rhombohedral SbI₃ [R3̄] was studied in B3LYP (remark: it relaxed far from the starting structure), where its theoretical least direct gap equals 3.79 eV. As measured, it has a band gap of 2.2 eV.
cubic CsPbCl3 [Pm-3m] (on the r2SCAN+rVV10 structure) was studied in G0W0 from HSE06, where its theoretical least direct gap equals 3.94 eV.
CuSCN [Pbca] (geometry: r2SCAN) was studied in CAM-B3LYP, where its theoretical least direct gap equals 6.61 eV. When CuSCN (rhombohedral beta-CuSCN, R3m) is measured, the smallest direct gap is 3.84 eV (film, UV-vis absorption).
Within PBE0, SrBi₂O₆ [P3̄1m] (geometry: r2SCAN) is found to have a theoretical least direct gap of 3.63 eV.
IrS₂ [Pnma] was studied in HSE06, corrected for spin-orbit coupling, where its theoretical least direct gap equals 1.44 eV. Experiment gives it an optical gap of 0.9 eV (orthorhombic, polycrystal, p-type).
Within G0W0 from r2SCAN, antifluorite K₂S (after r2SCAN+rVV10 structural relaxation) is found to have a theoretical least direct gap of 4.53 eV.
Ga₄SnS₇ [Pc] (geometry: r2SCAN) was studied in G0W0 from PBE, where its theoretical least direct gap equals 3.70 eV. When Ga4SnS7 (Pc) is measured, the band gap is 3.1 eV (monoclinic).
Within r2SCAN, monoclinic B₂S₃ [P2₁/c] is found to have a theoretical least direct gap of 2.70 eV.
NaBa2Cu3S5 [C2/m] (on the r2SCAN structure) was studied in r2SCAN0, where its theoretical least direct gap equals 2.92 eV.
Within DD-RSH-CAM with spin-orbit coupling, orthorhombic ZnGeN₂ [Pna2₁] (geometry: r2SCAN) is found to have a theoretical least direct gap of 3.75 eV. As measured, ZnGeN2 (Pna21) has a band gap of 3.2 eV.
Within r2SCANh, antifluorite Mg₂Si is found to have a theoretical least direct gap of 2.90 eV. Experimentally, it has a smallest direct gap of 2.17 eV.
Within evGW0, defect chalcopyrite HgGa₂S₄ [I4̄] (geometry: r2SCAN) is found to have a theoretical least direct gap of 3.14 eV. In the lab, HgGa2S4 (I-4) shows a smallest direct gap of 2.85 eV (single crystal, 300 K, approximate, onset of direct transitions, Schottky barrier photosensitivity spectrum).